DFT results

| Compound | Symmetry | System | Functional | Remark | Result | observed |
|---|---|---|---|---|---|---|
| TiCo2Al | P4/mmm | - | r²SCAN | - | density of states within about 0.2 eV of the Fermi energy 0.305 states/eV per atom; Fermi velocity averaged over the Fermi surface 4.402 10⁵ m/s; spin polarization P close to the Fermi level 94.57 %; maximum local spin moment 0.883 μB | TiCo2Al (Fm-3m): ordered moment = 0.35 μB (for Co) |
| hexagonal TaWAl₆ | P-6m2 | - | RPBE | - | density of states within about 0.2 eV of the Fermi energy 0.623 states/eV per atom | - |
| VReTe4 | P-6m2 | at 0.5 GPa | GGA-PBEsol | - | density of states within about 0.2 eV of the Fermi energy 0.672 states/eV per atom; spin polarization P close to the Fermi level -26.31 %; maximum local spin moment 0.774 μB | - |
| cubic TiPdAl₂ | Fm-3m | under 4.5 GPa | r²SCAN | - | density of states within about 0.2 eV of the Fermi energy 0.527 states/eV per atom; Fermi velocity averaged over the Fermi surface 4.035 10⁵ m/s; spin polarization P close to the Fermi level 56.46 % | - |
| TiAlN | I-4m2 | - | GGA-PBE | - | density of states within about 0.2 eV of the Fermi energy 0.688 states/eV per atom; Drude plasma energy ħω_p averaged over directions 3.085 eV; basal-plane Drude plasma energy ħω_p 3.370 eV; unscreened plasma frequency along c 2.414 eV; mean ρ0 × λ over crystal directions 13.15 10⁻¹⁶ Ω m²; ρ0λ within the basal plane 10.46 10⁻¹⁶ Ω m² | - |
| monoclinic W₃Ge₂Si₄ | Cm | biaxially strained by +0.75% in the (001) plane | GGA-PBEsol | - | density of states within about 0.2 eV of the Fermi energy 0.136 states/eV per atom | - |
| hexagonal Ag₃InGa₂C₃ | P-62m | - | GGA-PBEsol | doubtful | density of states within about 0.2 eV of the Fermi energy 0.124 states/eV per atom | - |
| tetragonal LaRh₂InSn | I4mm | - | GGA-PBE | - | density of states within about 0.2 eV of the Fermi energy 0.589 states/eV per atom | - |
| antiperovskite Co₃GaN | - | fixed Cr₃GaN cell | WC | - | density of states within about 0.2 eV of the Fermi energy 0.608 states/eV per atom; spin polarization P close to the Fermi level -28.30 %; maximum local spin moment 0.905 μB | - |
| tetragonal Sr₂TiNbO₆ | P4/mmm | - | DFT-LDA | - | density of states within about 0.2 eV of the Fermi energy 0.190 states/eV per atom | - |
| orthorhombic MnFePtNi | Pmmm | biaxially strained by +1.5% in the (010) plane | GGA-PBE | not the ground state | density of states within about 0.2 eV of the Fermi energy 1.155 states/eV per atom; spin polarization P close to the Fermi level 29.36 %; maximum local spin moment 2.707 μB | - |
| trigonal InBNAs | P3m1 | - | r2SCAN+rVV10 | doubtful | density of states within about 0.2 eV of the Fermi energy 0.295 states/eV per atom; Fermi velocity averaged over the Fermi surface 8.307 10⁵ m/s | - |